Simulation summary

[DFT-LDA] orthorhombic ordered LiBiSe1.5S0.5 (Imm2, #44): a-axis lattice constant = 5.605 Å, b = 5.688 Å, cell parameter along the c axis = 11.24 Å, ρ = 6.497 g/cc, average nearest-neighbor distance ⟨dNN⟩ = 2.737 Å, minimum nearest-neighbour distance = 2.653 Å
[HSE06@PBE] monoclinic ordered Sn0.5Ge0.5Bi2Te4 (C2/m, #12), 2D slab, 2 layers: calculated smallest direct gap = 0.851 eV
[r²SCAN] cubic ordered CsMg0.5Zn0.5F3 (Fm-3m, #225): conduction-band effective mass = 0.51 m_e
[PET-OMat-S (machine-learned potential)] orthorhombic Ni2PClBr2 (Pmm2, #25) (remark: doubtful: it includes the strain energy of another functional's geometry): formation energy per atom = -0.34 eV per atom
[GGA-PBEsol] monoclinic NiVTe4 (010) surface (P21/m, #11), 7.2 Å film: specific surface energy = 0.64 J m⁻²
[r²SCAN+SOC] hexagonal ordered Ta0.5Nb0.5C (P-6m2, #187), Sb on the Nb site (Sb_Nb), 1 in 9: DOS near EF (about ±0.4 eV) = 0.531 states/eV per atom
[DFT-LDA] hexagonal NiFe (P-6m2, #187): DOS near EF (about ±0.2 eV) = 1.172 states/eV per atom, ⟨vF⟩ = 2.843 10⁵ m/s, spin polarization near EF = -22.77 %, maximum site-projected spin moment = 2.137 μB; vs measured: Fe0.5Ni0.5 (alloy, Fm-3m): ordered moment = 2.54 μB (single crystal, for Fe, 300 K, disordered, neutron scattering)
[r²SCAN] rhombohedral NaHFCl (11-20) surface (R3m, #160), 8.1 Å film: specific surface energy = 0.14 J m⁻²
[revTPSS] orthorhombic MoReS2Te2 (Imm2, #44), Sb on the Re site (Sb_Re), 1 in 4: DOS near EF (about ±0.4 eV) = 0.428 states/eV per atom
[r²SCAN] orthorhombic PtSi (Pnma, #62), Sn on the Si site (Sn_Si), 6.25% Sn: a-axis lattice constant = 5.671 Å, b = 3.629 Å, cell parameter along the c axis = 5.979 Å, average distance from the dopant site to its 8 nearest neighbors = 2.751 Å, relative variation of the volume per atom = 2.038 %
[r²SCAN] hexagonal ordered Hf0.5Zr0.5N (P-6m2, #187), neutral N vacancy (V_N), 36-atom cell: average outward displacement of the defect's nearest neighbors = 0.028 Å, maximum displacement of a host atom from its unrelaxed position = 0.093 Å
[GGA-PBEsol] tetragonal YRh2Ge2 (I4/mmm, #139): DOS near EF (about ±0.2 eV) = 0.473 states/eV per atom
[SevenNet-0+D3(BJ) (machine-learned potential)] monoclinic ordered In0.75Al0.25N (Pm, #6), neutral In on the Al site (In_Al), 32-atom cell, from the pure elements: defect formation enthalpy ΔHf = 2.51 eV
[GGA-PBE] Al2AsSb (P-4m2): calculated largest gap near EF = 0.791 eV, calculated E_gap (HOMO-LUMO) = 0.791 eV
[r²SCAN+D3(BJ)] β-LiAsSe2 (010) surface, 8.1 Å film (remark: doubtful: it includes the strain energy of another functional's geometry): specific surface energy = 0.34 J m⁻²
[GGA-PBEsol] YSc (P-6m2), (11-20) surface, 10.3 Å film: E_vac − EF = 3.05 eV
[GGA-PBE] NaLiMg2V2O8 (Amm2): formation energy per atom = -2.49 eV per atom
[r²SCAN] CoAgSn2 (Pmn21), (100) surface, 7.8 Å film: calculated band gap = 0.00 eV
[DFT-LDA] monoclinic Al2Cu (100) surface (C2/m, #12), 20.1 Å film: specific surface energy = 1.08 J m⁻²
[HSE06@PBE] gamma-GaSe, 2D slab, 4 layers: calculated band gap = 1.81 eV; vs measured: GaSe (R3m): band gap = 3.0 eV (film, doped, 2 layers, 77 K, Scanning tunnelling spectroscopy)
[r²SCAN] SnBiSbTe4, 2D slab: electron affinity (EA) = 4.13 eV
[PBE+D3(BJ)] trigonal PtSeTe (P3m1, #156) (remark: doubtful): DOS near EF (about ±0.4 eV) = 0.331 states/eV per atom
[DFT-LDA] ordered SnTe0.5Se0.5, 2D slab: a-axis lattice constant = 4.322 Å, average nearest-neighbor distance ⟨dNN⟩ = 2.783 Å, thickness between the outermost atoms = 2.959 Å, average nearest-neighbor distance for tellurium atoms = 2.896 Å
[GGA-PBE] cubic PdSi (P213, #198), Ge on the Si site (Ge_Si), 1 in 16: DOS near EF (about ±0.4 eV) = 0.379 states/eV per atom
[GGA-PBEsol] trigonal B3N2P (11-20) surface (P3m1, #156), 5.5 Å film: ionization potential = 5.24 eV
[r²SCAN] triclinic GeCSi10 (P1, #1), P on the Si site (P_Si) (site 7 of 10), 1 in 30: a-axis lattice constant = 3.768 Å, b = 7.495 Å, cell parameter along the c axis = 8.294 Å, average distance from the dopant site to its 4 nearest neighbors = 2.363 Å, relative variation of the volume per atom = -0.564 %
[GGA-PBEsol] tetragonal ordered Hf0.5Zr0.5O2 (110) surface (I41/a, #88), 5.4 Å film: specific surface energy = 1.79 J m⁻²
[HSE03] tetragonal TiS2 (110) surface (I-42d, #122), 7.6 Å film: ionization potential = 7.06 eV
[RPBE] K2BiNbO6 (Fm-3m), W substituting for Bi, 1 in 4 (remark: doubtful: it includes the strain energy of another functional's geometry): ΔE_sub = -8.45 eV
[rev-vdW-DF2] trigonal GaCCl (P-3m1, #164): DOS near EF (about ±0.2 eV) = 0.121 states/eV per atom
[WC] Cs4Au6S5 (P31m), neutral Cs interstitial, 30-atom cell, from the pure elements (remark: doubtful: it includes the strain energy of another functional's geometry): defect formation enthalpy ΔHf = 0.82 eV
[GGA-PBE] rhombohedral Fe2O3 (0001) surface (R-3c, #167), 8.9 Å film: maximum site-projected spin moment = 3.519 μB